Computed values

- heazlewoodite-type trinickel diselenide, -1% equibiaxial strain in (0001): CHGNet 0.3.0 (machine-learned potential) (remark: without LO-TO splitting) highest Γ-point phonon frequency 204 cm-1
- cubic boron arsenide, +0.5% equibiaxial strain in (001): DFT-PBE (remark: without LO-TO splitting) highest Γ-point phonon frequency 674 cm-1 [expt.: unstrained BAs (zinc blende, F-43m): highest zone-centre phonon = 698 cm⁻¹ (single crystal, 294 K, Raman spectroscopy)]
- cubic Pt₃Al: DFT-PBEsol (remark: without LO-TO splitting) highest Γ-point phonon frequency 223 cm-1
- MgZnSn₂O₆ in R3: MACE-MPA-0 (machine-learned potential) (remark: without LO-TO splitting) highest Γ-point phonon frequency 596 cm-1
- 3R-MoSe2 in R3m: DFT (LDA) (remark: without LO-TO splitting) highest Γ-point phonon frequency 352 cm-1 [expt.: MoSe2 (monolayer, P63/mmc): highest zone-centre phonon = 355.1 cm⁻¹ (monolayer, 4 K, near-resonant Raman)]
- HfWO₅ in Pmn2₁: DFT-PBEsol (remark: without LO-TO splitting) highest Γ-point phonon frequency 972 cm-1
- GeSi₃ in P2/m: PET-OMAD-S (machine-learned potential) (remark: without LO-TO splitting) highest Γ-point phonon frequency 488 cm-1 [expt.: Si0.75Ge0.25 (diamond-type random alloy, Fd-3m): highest zone-centre phonon = 502 cm⁻¹ (film, 300 K, Raman scattering)]
- WMoO₆ in P4mm, external pressure of 4.5 GPa: SevenNet-0 (machine-learned potential) (remark: without LO-TO splitting) highest Γ-point phonon frequency 952 cm-1
- CrSi2 in P6422: DFT-PBE (remark: without LO-TO splitting) highest Γ-point phonon frequency 466 cm-1 [expt.: highest zone-centre phonon = 456 cm⁻¹ (the highest Raman-active mode, at 295 K, by Raman spectroscopy, on a single crystal)]
- TiCoNiAl in Pmmm: revPBE (remark: without LO-TO splitting) highest Γ-point phonon frequency 340 cm-1
- zinc-blende cadmium telluride, under uniaxial strain of +1% in the [001] direction: DFT-PBE (remark: without LO-TO splitting) highest Γ-point phonon frequency 145 cm-1 [expt.: unstrained CdTe (F-43m): highest zone-centre phonon = 141 cm⁻¹ (Raman scattering)]
- trigonal Te in P3121, at 6 GPa: vdW-DF-C09 (remark: without LO-TO splitting) highest Γ-point phonon frequency 136 cm-1 [expt.: Te (crystalline tellurium, P3121) at ambient pressure: highest zone-centre phonon = 142 cm⁻¹ (Raman scattering)]
- Ba₂CeSnO₆ in P4/mmm: MACE-MPA-0 (machine-learned potential) (remark: without LO-TO splitting) highest Γ-point phonon frequency 652 cm-1
- TiWN in P3m1: DFT-PBEsol (remark: without LO-TO splitting) highest Γ-point phonon frequency 612 cm-1
- MnBr2, sheet: DFT-PBEsol (remark: without LO-TO splitting) highest Γ-point phonon frequency 239 cm-1
- In₂BSb₃ in P3̄m1: DFT-PBEsol (remark: without LO-TO splitting) highest Γ-point phonon frequency 338 cm-1
- rutile (titanium dioxide): GFN1-xTB (tight binding) (remark: without LO-TO splitting) highest Γ-point phonon frequency 668 cm-1 [expt.: highest zone-centre phonon = 826 cm⁻¹ (rutile, Raman-active B2g mode)]
- Ge2S3Se in P3m1: PET-OMAD-S+D3(BJ) (machine-learned potential) (remark: without LO-TO splitting) highest Γ-point phonon frequency 399 cm-1
- parascandolaite (potassium magnesium fluoride): PBEsol+D3(BJ) (remark: without LO-TO splitting) highest Γ-point phonon frequency 494 cm-1 [expt.: highest zone-centre phonon = 456.7 cm⁻¹ (single crystal, infrared reflectivity at room temperature)]
- Pb5CdTe6 in C2/m: GFN1-xTB (tight binding) (remark: without LO-TO splitting) highest Γ-point phonon frequency 152 cm-1
- Li₂CuP in Cmcm: PET-OMat-S (machine-learned potential) (remark: without LO-TO splitting) highest Γ-point phonon frequency 423 cm-1
- RuWNiAl in F4̄3m: PET-OMat-S (machine-learned potential) (remark: without LO-TO splitting) highest Γ-point phonon frequency 338 cm-1
- Sc₃In₂Al₃N₈ in Cm, Cm ordered phase, 67% dissimilar pairs: PET-OMAD-S+D3(BJ) (machine-learned potential) (remark: without LO-TO splitting) highest Γ-point phonon frequency 697 cm-1
- MnCoPd3Ni3 in P-4m2: SevenNet-l3i5 (machine-learned potential) (remark: without LO-TO splitting) highest Γ-point phonon frequency 262 cm-1
- GaBPAs in R3m: DFT-PBEsol (remark: without LO-TO splitting) highest Γ-point phonon frequency 712 cm-1
- B1 indium nitride, lattice fixed to that of HfN: DFT-PBEsol (remark: without LO-TO splitting) highest Γ-point phonon frequency 381 cm-1 [expt.: InN (F-43m): highest zone-centre phonon = 457 cm⁻¹ (film, Raman scattering)]
- SrPbPI in Pmm2, on the lattice of BaPbPI: PBE+D3(BJ) (remark: without LO-TO splitting) highest Γ-point phonon frequency 261 cm-1
- nickel oxide in P4₂/mmc: DFT-PBEsol (remark: without LO-TO splitting) highest Γ-point phonon frequency 673 cm-1 [expt.: NiO (R-3m): highest zone-centre phonon = 398.6 cm⁻¹ (295 K, infrared reflectivity)]
- SiGe₃ in P6̄m2, under uniaxial strain of +1% in the [11̄00] direction: MACE-MPA-0 (machine-learned potential) (remark: without LO-TO splitting) highest Γ-point phonon frequency 390 cm-1
- SnGeO₄ in Cmmm, +2% equibiaxial strain in (001): DFT (LDA) (remark: without LO-TO splitting) highest Γ-point phonon frequency 755 cm-1
- Al₃Ti₂N₃O₄ in I4̄m2: SevenNet-l3i5 (machine-learned potential) (remark: without LO-TO splitting) highest Γ-point phonon frequency 942 cm-1
- CdIn₂SnO₆ in P6̄m2: MACE-MPA-0 (machine-learned potential) (remark: without LO-TO splitting) highest Γ-point phonon frequency 600 cm-1